crystal & symmetry & functional & remark & result & expt. \\
\hline
ε-Cu15Si4 & - & rev-vdW-DF2 & - & formation enthalpy -0.1 eV/atom & - \\
Mo3P & I-42m & r2SCAN+rVV10//rev-vdW-DF2 & not checked against measurements & formation enthalpy (from solid Mo and black phosphorus) -0.4 eV/atom & - \\
HfBr4 & C2/c & RPBE//rev-vdW-DF2 & not checked against measurements; has imaginary modes & formation enthalpy (from solid Hf and Br₂ gas) -1.4 eV/atom & - \\
Sc2C & P-3m1 & r2SCAN+rVV10//rev-vdW-DF2 & not checked against measurements; counts from a magnetic state of an element, which rev-vdW-DF2 finds nonmagnetic & formation enthalpy -0.6 eV/atom & - \\
Zn3N2 & Ia-3 & optB88-vdW//rev-vdW-DF2 & not checked against measurements & formation enthalpy 0.0 eV/atom & formation enthalpy -5.4 kcal/mol (298.15 K) \\
Al8Mo3 & C2/m & RPBE//rev-vdW-DF2 & - & formation enthalpy -0.3 eV/atom & - \\
PV3 & P4_2/n & RPBE//rev-vdW-DF2 & not checked against measurements & formation enthalpy (from solid V and black phosphorus) -0.7 eV/atom & - \\
O2Ru & P4_2/mnm & RPBE//rev-vdW-DF2 & not checked against measurements; open d shells are described poorly without a U & formation enthalpy -0.8 eV/atom & formation enthalpy -305.1 kJ/mol (298 K, Kubaschewski thermochemical tables) \\
I3Sc & R-3 & RPBE//rev-vdW-DF2 & not checked against measurements & formation enthalpy (from solid Sc and I₂ gas) -1.3 eV/atom & - \\
Br7Ta3 & Cmce & optB88-vdW//rev-vdW-DF2 & not checked against measurements & formation enthalpy (from solid Ta and Br₂ gas) -1.2 eV/atom & - \\
PZr3 & P4_2/n & optB88-vdW//rev-vdW-DF2 & not checked against measurements & formation enthalpy (from solid Zr and black phosphorus) -0.9 eV/atom & - \\
TiP-type HfP & - & optB88-vdW//rev-vdW-DF2 & not checked against measurements & formation enthalpy (from solid Hf and black phosphorus) -1.3 eV/atom & - \\
Cu2P7 & C2/m & r2SCAN+rVV10//rev-vdW-DF2 & not checked against measurements & formation enthalpy (from solid Cu and black phosphorus) -0.2 eV/atom & - \\
C40 TaSi2 & P6422 & r2SCAN+rVV10//rev-vdW-DF2 in VASP & - & formation enthalpy -0.5 eV/atom & formation enthalpy -117 kJ/mol, or -0.404 eV/atom (298 K) \\
Zr3Si & P42/n & r2SCAN+rVV10//rev-vdW-DF2 & - & formation enthalpy -0.6 eV/atom & formation enthalpy -52 kcal/mol (single crystal, 298.15 K) \\
BTi & Pnma & optB88-vdW//rev-vdW-DF2 & not checked against measurements & formation enthalpy -0.8 eV/atom & formation enthalpy -38.3 kcal/mol, or -0.83 eV/atom (298 K, high-temperature equilibrium) \\